Calculated properties

optB88-vdW run on S (space group Pm-3m) finished: cell volume per atom = 17.9 Å^3/atom; vs experimental value: S (Fddd): volume = 26.15 Å³/atom (293 K, diffraction)
GGA-PBE run on 6H-ZnS (space group P63mc) finished: cell volume per atom = 20.2 Å^3/atom; vs experimental value: ZnS (16-layer polytype, P63mc): volume = 19.78 Å³/atom (diffraction)
DFT-LDA run on N3Sc2Y (space group C2/m, #12) finished: cell volume per atom = 12.0 Å^3/atom
r²SCAN run on Ti3CN2 (space group Cmmm) finished: cell volume per atom = 9.7 Å^3/atom
MACE-MPA-0 (machine-learned potential) run on CdSeO4 (space group Cmcm) finished: cell volume per atom = 15.3 Å^3/atom
GGA-PBEsol run on SeTeZn2 (space group C2, #5) finished: cell volume per atom = 25.1 Å^3/atom
MACE-MPA-0 (machine-learned potential) run on NbO4Zr (space group P4/mmm, #123) finished: cell volume per atom = 11.0 Å^3/atom
GGA-PBEsol run on hcp Ti finished: cell volume per atom = 16.7 Å^3/atom; vs experimental value: volume = 17.66 Å³/atom (diffraction)
MEAM (force field) run on Fe3Mn2 (space group Fmmm, #69) finished: cell volume per atom = 11.9 Å^3/atom
GGA-PBEsol run on MoP (space group P63/mmc) finished: cell volume per atom = 14.1 Å^3/atom; vs experimental value: MoP (P-6m2): volume = 14.35 Å³/atom (diffraction)
SevenNet-l3i5 (machine-learned potential) run on β-NOTa finished: cell volume per atom = 10.9 Å^3/atom; vs experimental value: volume = 10.66 Å³/atom (diffraction)
r²SCAN run on HfNbCP (space group P4/mmm) finished: cell volume per atom = 14.5 Å^3/atom
GGA-PBE run on α-quartz SiO2 (space group P3221) finished: cell volume per atom = 13.4 Å^3/atom; vs experimental value: volume = 12.62 Å³/atom (diffraction)
r²SCAN run on HfZrGe2O8 (space group I-4) finished: cell volume per atom = 10.4 Å^3/atom
MACE-MPA-0 (machine-learned potential) run on Ge2HfSi2Ti (space group C2, #5) finished: cell volume per atom = 16.0 Å^3/atom
rev-vdW-DF2 run on Pb4S3Te (space group Pm-3m, #221) finished: cell volume per atom = 30.1 Å^3/atom
DFT-LDA run on BiLa2Pt2Sb (space group P-4m2, #115) finished: cell volume per atom = 25.9 Å^3/atom
GGA-PBE run on CsRbSnI6 (space group F-43m) finished: cell volume per atom = 47.5 Å^3/atom
RPBE run on beta-brass (CuZn) (space group Pm-3m, #221) finished: cell volume per atom = 13.4 Å^3/atom; vs experimental value: volume = 12.77 Å³/atom (diffraction)
PET-MAD-S 1.6 (machine-learned potential) run on ZrTa4C5 (space group C2/m) finished: cell volume per atom = 11.5 Å^3/atom
PBE+D4 run on Li3PS4 (space group I-42m, #121) finished: cell volume per atom = 19.0 Å^3/atom
GGA-PBEsol run on Ba2O6TiZr (space group P4mm, #99) finished: cell volume per atom = 13.8 Å^3/atom
PET-MAD-S 1.6 (machine-learned potential) run on alpha-RbAlF4 (space group P4/mbm) finished: cell volume per atom = 13.7 Å^3/atom; vs experimental value: volume = 13.74 Å³/atom (diffraction)
PBE+D3(BJ) run on BiF5 (space group I4/m) (remark: doubtful) finished: cell volume per atom = 16.1 Å^3/atom; vs experimental value: volume = 15.26 Å³/atom (diffraction)
DFT-LDA run on anatase (O2Ti) finished: cell volume per atom = 11.1 Å^3/atom; vs experimental value: volume = 11.36 Å³/atom (diffraction)
GGA-PBEsol run on AsGa2P (space group P3m1, #156) finished: cell volume per atom = 21.3 Å^3/atom
r²SCAN run on C5GeSi5Sn (space group Cm, #8) finished: cell volume per atom = 16.8 Å^3/atom
PBE+D3(BJ) run on HfTe4V (space group P2/m, #10) finished: cell volume per atom = 26.2 Å^3/atom
MACE-MPA-0 (machine-learned potential) run on GaAlInP2As (space group Cm) finished: cell volume per atom = 23.5 Å^3/atom
GGA-PBE run on HfMoSi (space group Pnma, #62) finished: cell volume per atom = 16.6 Å^3/atom
SevenNet-l3i5 (machine-learned potential) run on MoN2Ti (space group P-3m1, #164) finished: cell volume per atom = 10.1 Å^3/atom
GGA-PBE run on Be3Y2As4 (space group P-6m2) finished: cell volume per atom = 22.0 Å^3/atom